Calculated properties

| crystal | space group | system | measured | method | remark | bulk elastic modulus [GPa] |
|---|---|---|---|---|---|---|
| AuCu5I6 | P3m1 | - | - | MACE-MPA-0 (machine-learned potential) | - | 38 |
| Ga₆AlSb₇ | R3m | - | - | PET-OMat-S (machine-learned potential) | - | 46 |
| Mg₄As₂Te | P4/mmm | - | - | MACE-MPA-0 (machine-learned potential) | - | 46 |
| InAl₂N₃ | P3m1 | - | - | DFT-PBEsol | - | 173 |
| Na₂NiAs₂ | Cmcm | - | - | MACE-MPA-0 (machine-learned potential) | - | 29 |
| Fe5Ni | P-6m2 | - | - | MACE-MPA-0 (machine-learned potential) | not the ground state | 53 |
| LiPbI₃ | Pm3̄m | - | - | PET-OMAD-S (machine-learned potential) | - | 17 |
| Na2CdPbO4 | I-4m2 | at 3 GPa | - | MACE-MPA-0 (machine-learned potential) | - | 90 |
| Cu3Au-type MnPt₃ | - | - | - | rev-vdW-DF2 | - | 233 |
| GeSn | Fm3̄m | - | - | GFN1-xTB (tight binding) | - | 95 |
| Ag₃Sn | Pm3̄m | - | - | PET-OMAD-S (machine-learned potential) | - | 109 |
| TaTiO₄ | Pmmm | - | - | PET-OMat-S (machine-learned potential) | - | 218 |
| Co₃Cu₂ | Immm | - | - | MACE-MPA-0 (machine-learned potential) | - | 169 |
| TiMoCo₄ | F4̄3m | - | - | PET-OMat-S (machine-learned potential) | - | 196 |
| BiAsSTe2 | R3m | - | - | DFT (LDA) | - | 41 |
| rock salt ZrS | - | - | - | DFT (LDA) | - | 156 |
| Cs₂CdHgCl₆ | Fm3̄m | - | - | PET-MAD-S 1.6 (machine-learned potential) | - | 33 |
| FeCoMn₂B₄ | Pm | - | - | SevenNet-l3i5 (machine-learned potential) | - | 232 |
| LuIn₃ | Pm3̄m | - | - | r2SCAN+SOC | - | 62 |
| fcc Co | - | - | bulk modulus 182 GPa (300 K) | DFT-PBEsol | - | 243 |
| Pb₄SeTe₃ | P4/mmm | - | - | DFT-PBEsol | - | 47 |
| sulvanite Cu₃NbS₄ | - | - | - | DFT-r2SCAN | - | 42 |
| WO₂ | P4₂/mnm | on the lattice of SnO2 | - | DFT-PBE | - | 168 |
| MnFeCo₂ | P2/m | - | - | MEAM (force field) | - | 192 |